| Formula | Symmetry | Case | Functional | Remark | Result | observed |
|---|---|---|---|---|---|---|
| orthorhombic PbRb₂Sb₂ | Ibam | lattice parameters set to Cs₂PbSb₂ values | r2SCAN meta-GGA | - | softest optical mode frequency at q = 0 (negative if unstable) 32.38 cm⁻¹ | - |
| cubic HfPtZn₂ | Fm-3m | - | LAK | - | formation energy per atom -0.47 eV atom⁻¹ | - |
| trigonal BeCd₃Te₄ | P3m1 | - | AM05 | doubtful: it includes the strain energy of another functional's geometry | formation energy per atom -0.32 eV atom⁻¹ | - |
| YIr2Ga2 | I4/mmm | - | GGA-PBEsol | - | softest optical mode frequency at q = 0 (negative if unstable) 95.24 cm⁻¹ | - |
| hexagonal CuLaSb | P6₃/mmc | - | rSCAN | - | mean density of states in a window of roughly ±0.2 eV centred on EF 0.779 states/eV per atom | - |
| triclinic B₂Ba₂CaS₂Se₄ | P-1 | - | r2SCAN meta-GGA | - | mean atomic volume 26.5 A^3/atom | - |
| monoclinic PbSSnTe | P2/m | - | DFT-LDA | - | mean atomic volume 27.3 A^3/atom | - |
| tetragonal LaNbO₈Si₂ | I-4m2 | - | sX-LDA | - | theoretical minimum direct band gap 3.736 eV | - |
| A15 Cr3Pt | Pm-3n | - | PBEsol+DMFT | - | long-time d-shell moment in the paramagnet (maximum over sites) 0.615 μ_B; maximum equal-time d-shell moment 2.142 μ_B; effective mass enhancement 1.632 | - |
| tetragonal As₂BaNiTi | I-4m2 | - | PET-OMat-S (machine-learned potential) | - | mean atomic volume 22.1 A^3/atom | - |
| tetragonal AgGaSe₂ | P-4m2 | - | r2SCAN meta-GGA | - | mean atomic volume 24.8 A^3/atom | AgGaSe2 (I-42d): volume 24.26 Å³/atom (diffraction) |
| trigonal BaO₉Sn₂Sr₂Ti | P3m1 | - | HSE06 hybrid DFT | - | average electron effective mass 0.53 m0 | - |